Computed values

compound & symmetry & system & experiment & functional & remark & result \\
\hline
antiperovskite Fe$_{3}$GaN & - & - & - & DFT (PBEsol) & - & net magnetization 1.0 μB per atom \\
SiGa & #221 & - & - & DFT (LDA) & doubtful & density of states within about 0.2 eV of the Fermi energy 0.442 states/eV per atom \\
W$_{6}$RhPt & #123 & ε$_{biax}$ = +1% in the (001) plane & - & DFT (r2SCAN) & - & density of states within about 0.2 eV of the Fermi energy 0.851 states/eV per atom; strain-induced change in total energy 2.374 meV atom⁻¹; average in-plane stress (σ$_{xx}$ + σ$_{yy}$)/2 (tensile > 0) 2.446 GPa \\
rock salt lanthanum arsenide & - & - & volume = 29.09 Å³/atom (diffraction) & MACE-MPA-0 (machine-learned potential) & - & V/N 30 Å3/atom \\
Zn$_{2}$ZrGeO$_{6}$ & #146 & - & - & DFT (PBEsol) & - & directional harmonic mean hole mass ⟨1/m$_{h}$*⟩⁻¹ 3.506 m_0 \\
HfMn & #221 & - & - & AM05 & doubtful: the cell isn't fully relaxed & incompressibility 176 GPa \\
manganese diboride & #191 & - & ordered moment = 2.6 μB (for Mn, 77 K) & DFT (r2SCAN) & not the ground state & density of states within about 0.2 eV of the Fermi energy 0.402 states/eV per atom; mean carrier speed at the Fermi energy 3.462 10⁵ m/s; spin polarisation in the vicinity of the Fermi level 50.94 %; maximum local spin moment 2.968 μB \\
LaIBr & #164 & P$\bar{3}$m1-ordered, unlike-pair fraction 25% & - & PBE+D3(BJ) & - & V/N 36 Å3/atom \\
trigonal Te & P3121 & -1.5% biaxial strain in the (10-10) plane, other dimensions held & - & PBE+D3(BJ) & - & strain-induced change in total energy 5.873 meV atom⁻¹; average in-plane stress (σ$_{xx}$ + σ$_{yy}$)/2 (tensile > 0) -1.811 GPa \\
Sn3Ge5 & P3m1 & - & - & DFT (PBE) & - & cell length a 4.289 Å; c-axis length 14.28 Å; calculated density 5.250 g cm⁻³; mean nearest-neighbour distance 2.597 Å; d$_{min}$(Ge–first shell) 2.500 Å; longest Ge–neighbour distance in the first coordination sphere 2.698 Å \\
Al$_{3}$V$_{3}$N$_{8}$ & #174 & under +0.75% shear between [1$\bar{1}$00] and [0001] & - & DFT (LDA) & - & mean nearest-neighbour distance 1.767 Å; d$_{min}$(N–first shell) 1.721 Å; longest N–neighbour distance in the first coordination sphere 1.911 Å \\
PbSi$_{2}$C$_{3}$ & #156 & - & - & DFT (PBE) & - & calculated band gap 0.6 eV \\